DFT results

LuAsO4 (space group I41/amd) was studied in PET-OMAD-S (machine-learned potential) (remark: without LO-TO splitting), where its highest Γ-point phonon frequency equals 832 cm⁻¹. In experiments on it, the highest zone-centre phonon is 905 cm⁻¹ (polarised Raman). Within GGA-PBE, zinc-blende BeS (space group F-43m) (-1.5% uniaxial strain along [111]) (remark: without LO-TO splitting) is found to have a highest Γ-point phonon frequency of 578 cm⁻¹. matlockite-type SrFBr (space group P4/nmm) was studied in PET-OMAD-S (machine-learned potential) (remark: without LO-TO splitting), where its highest Γ-point phonon frequency equals 282 cm⁻¹. Within GGA-PBE, rock-salt potassium hydride (remark: without LO-TO splitting) is found to have a highest Γ-point phonon frequency of 436 cm⁻¹. Within PET-OMAD-S (machine-learned potential), ordered Hg0.5Zn0.5Te (space group P3m1) (remark: without LO-TO splitting) is found to have a highest Γ-point phonon frequency of 171 cm⁻¹. CaF2 (space group Fm-3m) was studied in GGA-PBEsol (remark: without LO-TO splitting), where its highest Γ-point phonon frequency equals 320 cm⁻¹. Measurements on CaF2 (Fm-3m) find a highest zone-centre phonon of 320 cm⁻¹ (fluorite, Raman spectroscopy). Within GGA-PBEsol, L12 ScPd3 (space group Pm-3m) (remark: without LO-TO splitting) is found to have a highest Γ-point phonon frequency of 216 cm⁻¹. Within GGA-PBEsol, InBN2 (space group P-4m2) (-1% biaxial strain in the (001) plane) (remark: without LO-TO splitting) is found to have a highest Γ-point phonon frequency of 893 cm⁻¹. AlB2-type zirconium boride (at a pressure of 10 GPa) was studied in PET-OMAD-S (machine-learned potential) (remark: without LO-TO splitting), where its highest Γ-point phonon frequency equals 787 cm⁻¹. CsCl-type YAu was studied in GGA-PBEsol (remark: without LO-TO splitting), where its highest Γ-point phonon frequency equals 105 cm⁻¹. delafossite copper aluminum dioxide (space group R-3m) was studied in PET-OMAD-S (machine-learned potential) (remark: without LO-TO splitting), where its highest Γ-point phonon frequency equals 746 cm⁻¹. Experiment gives it a highest zone-centre phonon of 767.2 cm⁻¹ (rhombohedral delafossite, Raman spectroscopy). Within GGA-PBEsol, In2AlP2As (space group I-4m2) (remark: without LO-TO splitting) is found to have a highest Γ-point phonon frequency of 395 cm⁻¹. VNb2CN2 (space group P-6m2) was studied in r2SCAN meta-GGA (remark: without LO-TO splitting), where its highest Γ-point phonon frequency equals 676 cm⁻¹. Within MACE-MPA-0 (machine-learned potential), HfTaC2 (space group P4/nmm) (remark: without LO-TO splitting) is found to have a highest Γ-point phonon frequency of 635 cm⁻¹. Within GGA-PBEsol, W2IrAg (space group Pmm2) (remark: without LO-TO splitting) is found to have a highest Γ-point phonon frequency of 224 cm⁻¹. Within GGA-PBE, Mo3Ag (space group P4/mmm) (remark: without LO-TO splitting) is found to have a highest Γ-point phonon frequency of 250 cm⁻¹.